Calculated properties

Se (Pm-3m) (biaxial ε∥ = +2.4%, (001) plane) was studied in DFT-LDA (remark: doubtful), where its mean Fermi velocity equals 15.23 10⁵ m/s.
PbFe2SnO6 (Fm-3m) was studied in r2SCAN meta-GGA, where its density of states within about 0.2 eV of the Fermi level equals 0.294 states/eV per atom, its spin polarisation near the Fermi level equals 17.68 % and its largest spin moment on one atom equals 3.301 μB.
N2O3Zr3 (Cmc2_1) (biaxial ε∥ = -2%, (100) plane) was studied in MACE-MPA-0 (machine-learned potential), where its volume equals 15 Å³ per atom.
Experiment gives unstrained KTa0.5Nb0.5O3 (alloy) a band gap of 3.6 eV. Within DFT-LDA, K2NbO6Ta (R3m) (biaxial ε∥ = -1.5%, (11-20) plane) is found to have a calculated band gap of 1.7 eV.
In the lab, Ag (Fm-3m) shows a Poisson's ratio of 0.37 (polycrystal, 295 K), a longitudinal speed of sound of 3690 m/s, or 3.69 km/s (polycrystal), a transverse speed of sound of 1590 m/s, or 1.59 km/s (from measured elastic properties) and a Debye temperature of 215 K (representative value). fcc Ag was studied in DFT (PBEsol), where its Poisson's ratio (Hill average) equals 0.367, its longitudinal speed of sound in a polycrystal equals 3.920 km/s, its transverse speed of sound in a polycrystal equals 1.799 km/s and its elastic Debye temperature equals 236.4 K.
AgLiSb2F12 (R-3m) (at 10 GPa) was studied in DFT (PBE), where its calculated smallest direct gap equals 1.428 eV.
cassiterite (O2Sn) (+2% [100] uniaxial strain, lateral dimensions fixed) was studied in DFT (PBEsol), where its mean distance to the nearest neighbour equals 2.080 Å, its shortest distance from O to its first shell of neighbours equals 2.080 Å and its longest distance from O to its first shell of neighbours equals 2.090 Å.
Within DFT (PBE), ReTa (P4/nmm) is found to have a volume of 16 Å³ per atom.
HfV3N4 (R-3m) was studied in PET-MAD-S 1.6 (machine-learned potential), where its volume equals 9 Å³ per atom.
NiPt3Si4 (Pm) was studied in WC, where its density of states within about 0.2 eV of the Fermi level equals 0.263 states/eV per atom.
Within r2SCAN meta-GGA, ScInO3 (R32) is found to have an elastic Debye temperature of 529.4 K.
cubic perovskite CsF3Sr was studied in DFT (PBEsol), where its volume equals 21 Å³ per atom.
Within DFT (PBEsol), GaAl2As3 (P3m1) is found to have a mean electron mass of 0.08 electron masses.
Experiment gives GaPO4 (P3121) at ambient pressure a band gap of 7.1 eV. Within HSEsol, alpha-GaPO4 (P3121) (at 8 GPa) is found to have a calculated smallest direct gap of 7.093 eV.
Experiment gives SiO2 (hexagonal, P3121) a band gap of 8.9 eV (direct). Within PBE0, SiO2 (P6222) is found to have a calculated band gap of 8.2 eV.
Within DFT (PBE), CrLi6O8Si (Pm) (remark: doubtful) is found to have a hole mass (harmonic mean over directions) of 6.088 m_e.